HSEsol predicts that HfTi7O16 in P1 (-2% uniaxial strain along [001]) has a calculated band-gap energy of 3.8 eV.
DFT-LDA predicts that Ca$_{2}$Ni$_{2}$O$_{5}$ in P4/mmm has a near-Fermi-level density of states (DOS, window half-width ≈ 0.2 eV) of 0.632 states/eV per atom.
r²SCAN+D3(BJ) gives HfSe$_{3}$ in P2$_{1}$/m (uniaxial strain ∥ [010]: -1.5%) a strain energy E$_{s}$ of 2.353 meV per atom and a σ (uniaxial, tension positive) of -2.098 GPa.
HSE06+D3 gives Hf$_{2}$Sn$_{2}$S$_{5}$Se$_{3}$ in Pm a calculated lowest direct bandgap of 1.287 eV.
HSE06 hybrid DFT predicts that Mg$_{2}$ZrCu$_{4}$Ge in P4/mmm has a near-Fermi-level density of states (DOS, window half-width ≈ 0.2 eV) of 0.301 states/eV per atom.
MS-B86bl gives Hf$_{3}$TaS$_{2}$Te$_{5}$Se in Pm a near-Fermi-level density of states (DOS, window half-width ≈ 0.4 eV) of 0.381 states/eV per atom.
DFT (PBEsol) gives kesterite CZGS in I-4 a Debye temperature derived from elastic moduli of 363.2 K. Experimentally, Cu2ZnGeS4 (I-42m) has a Debye temperature of 340 K (polycrystal, from elastic constants, from ultrasonic pulse-echo speeds of sound).
PET-MAD-S 1.6 (machine-learned potential) gives TlF in Cmcm (remark: doubtful: it includes the strain energy of another functional's geometry) a ΔE$_{f}$ of -1.9 eV per atom. In the lab, TlF (Pbcm) shows a formation enthalpy of -325 kJ/mol (298 K).
DFT (PBEsol) predicts that Cu$_{4}$Al in P2$_{1}$3 (ε$_{biax}$ = +3% in the (001) plane) (remark: doubtful) has a strain energy E$_{s}$ of 9.908 meV per atom.
r2SCAN meta-GGA predicts that γ-TeO2 in P212121 (+2.25% shear strain between [010] and [100]) has an effective mass of electrons of 0.66 m₀.
DD-PBE0 predicts that Hg2Zn5S7 in I-4m2 (-3% biaxial strain in the (001) plane, other dimensions held) has a calculated band-gap energy of 1.9 eV.
WC predicts that Pd$_{2}$AuTl in Fm$\bar{3}$m has a near-Fermi-level density of states (DOS, window half-width ≈ 0.4 eV) of 0.421 states/eV per atom.
r2SCAN meta-GGA gives NbVMo$_{4}$ in P2$_{1}$/m (ε$_{biax}$ = +1.2% in the (001) plane) a near-Fermi-level density of states (DOS, window half-width ≈ 0.4 eV) of 0.561 states/eV per atom, a strain energy E$_{s}$ of 4.974 meV per atom and an avg. in-plane stress (+ = tension) of 4.386 GPa.
HSE06 hybrid DFT gives Hf$_{2}$TiRuO$_{8}$ in C2/m a calculated band-gap energy of 2.0 eV.
WC gives VO$_{2}$ in Pnma a net magnetization of 0.3 Bohr magnetons per atom.
HSE06 hybrid DFT predicts that LiBrF$_{6}$ in R$\bar{3}$m has a calculated lowest direct bandgap of 4.947 eV.
MACE-MPA-0 (machine-learned potential) gives Zr2Rh2GaAl in P-6m2 (remark: without LO-TO splitting) a highest Γ-point phonon frequency of 314 1/cm.
TM gives Cs$_{3}$CrO$_{8}$ in I$\bar{4}$2m a net magnetization of 0.1 Bohr magnetons per atom.
HSE06 hybrid DFT predicts that yavapaiite-type SrGeP$_{2}$O$_{8}$ in C2/m (ε$_{biax}$ = +1.2% in the (001) plane) has a strong-absorption edge at α = 10 × 10⁴ cm⁻¹ of 7.430 eV, a reflectance R at λ = 589 nm of 5.807 %, a refractive index at 589 nm of 1.635, a k (589 nm) of 0.000, a refractive index at 193 nm of 1.812 and a k (193 nm) of 0.000.
SCAN predicts that tetragonal scheelite BiVO$_{4}$ has a calculated lowest direct bandgap of 2.444 eV.
DFT (PBEsol) predicts that In$_{2}$ZnSnSe$_{4}$ in I$\bar{4}$2m has a lowest zone-center optical phonon frequency (negative if imaginary) of -32.44 1/cm.
HSE06 hybrid DFT gives Sc$_{4}$InSeS$_{2}$ in P2/m a cell volume per atom of 20 Å³ per atom.
rev-vdW-DF2 gives Cu2NbVO6 in R3 (-4.5% uniaxial strain along [0001]) (remark: doubtful) a direction-averaged hole mass m$_{h}$ (harmonic mean) of 2.757 m₀.
MACE-MPA-0 (machine-learned potential) predicts that AlB2 in P6/mmm (on the lattice of MgB2) has an elastic modulus C$_{11}$ of 255.5 GPa, an elastic modulus C$_{12}$ of 89.29 GPa, an elastic modulus C$_{13}$ of 57.42 GPa, an elastic modulus C$_{33}$ of 368.8 GPa and an elastic modulus C$_{44}$ of -17.78 GPa.
r²SCAN+D3(BJ) predicts that SnMo$_{3}$S$_{7}$Te in P3m1 (+3% shear, axes [1$\bar{1}$00] and [0001]) has a mean nearest-neighbour (NN) spacing of 2.460 angstrom, a minimum distance from S to its nearest neighbors of 2.414 angstrom and a largest S–ligand distance in the first coordination shell of 2.621 angstrom.
r2SCAN meta-GGA predicts that Yb$_{4}$Bi$_{2}$O in I4/mmm has a ΔE$_{f}$ of -2.0 eV per atom.
SevenNet-l3i5 (machine-learned potential) gives CdPb$_{3}$SSe$_{3}$ in Amm2 (Amm2 ordered phase) a cell volume per atom of 28 Å³ per atom.
r2SCAN meta-GGA predicts that BaAgAsO4 in P-42c (on the lattice of BaAgPO4) has a mean nearest-neighbour (NN) spacing of 1.901 angstrom and an average of the 4 shortest interatomic distances from the As site of 1.696 angstrom.
r²SCAN+D3(BJ) predicts that AlB$_{7}$N$_{8}$ in Imm2 has a lattice constant a of 2.569 angstrom, a b-axis length of 26.62 angstrom, a cell length c of 4.516 angstrom, a ρ$_{calc}$ of 2.309 g/cm^3 and a mean nearest-neighbour (NN) spacing of 1.472 angstrom.
PET-OMat-S (machine-learned potential) gives CoNiB in Aem2 (ε$_{biax}$ = -1.5% in the (100) plane) a cell volume per atom of 9 Å³ per atom.
r2SCAN meta-GGA predicts that Zr$_{6}$MnSn$_{2}$ in P$\bar{6}$2m (at p = 4 GPa) has a lattice constant a of 7.918 angstrom, a cell length c of 3.446 angstrom, a ρ$_{calc}$ of 7.454 g/cm^3, a mean nearest-neighbour (NN) spacing of 2.807 angstrom, a minimum distance from Zr to its nearest neighbors of 2.580 angstrom and a largest Zr–ligand distance in the first coordination shell of 3.446 angstrom.
PET-OMat-S (machine-learned potential) predicts that Zr2CoNiSi2 in R-3m has a ΔE$_{f}$ of -0.3 eV per atom.